Within PET-OMAD-S (machine-learned potential), Al<sub>3</sub>BP<sub>3</sub>Sb (space group P3m1) is found to have a C44 of 15.56 GPa, a Poisson's ratio (Hill) of 0.366, a Vickers hardness predicted by an empirical model of 3.532 GPa, a longitudinal sound velocity v<sub>l</sub> (polycrystalline) of 5.861 km s⁻¹, a S-wave velocity of the polycrystalline material of 2.697 km s⁻¹ and a Debye temperature Θ<sub>D</sub> from the average sound velocity of 334.6 K.
In the lab, CuGaTe2 (I-42d) shows a longitudinal speed of sound of 3.98 km/s (roughly, by ultrasonic pulses), a transverse speed of sound of 2.072 km/s and a Debye temperature of 226 K (chalcopyrite, calorimetric, 0 K value, low-temperature specific heat). Within DFT (r2SCAN), chalcopyrite CuGaTe2 (space group I-42d) is found to have a C44 of 37.53 GPa, a Poisson's ratio (Hill) of 0.283, a longitudinal sound velocity v<sub>l</sub> (polycrystalline) of 3.958 km s⁻¹, a S-wave velocity of the polycrystalline material of 2.179 km s⁻¹ and a Debye temperature Θ<sub>D</sub> from the average sound velocity of 240.0 K.
Sn4SSeTe2 (space group R-3m) was studied in DFT-PBEsol, where its C44 equals 50.61 GPa, its Poisson's ratio (Hill) equals 0.253, its longitudinal sound velocity v<sub>l</sub> (polycrystalline) equals 3.857 km s⁻¹, its S-wave velocity of the polycrystalline material equals 2.218 km s⁻¹ and its Debye temperature Θ<sub>D</sub> from the average sound velocity equals 242.1 K.
CsRb<sub>3</sub>Se<sub>2</sub> (space group P-4m2) was studied in SevenNet-l3i5+D3(BJ) (machine-learned potential), where its C44 equals 4.26 GPa, its Poisson's ratio (Hill) equals 0.336, its longitudinal sound velocity v<sub>l</sub> (polycrystalline) equals 2.522 km s⁻¹, its S-wave velocity of the polycrystalline material equals 1.253 km s⁻¹ and its Debye temperature Θ<sub>D</sub> from the average sound velocity equals 118.4 K.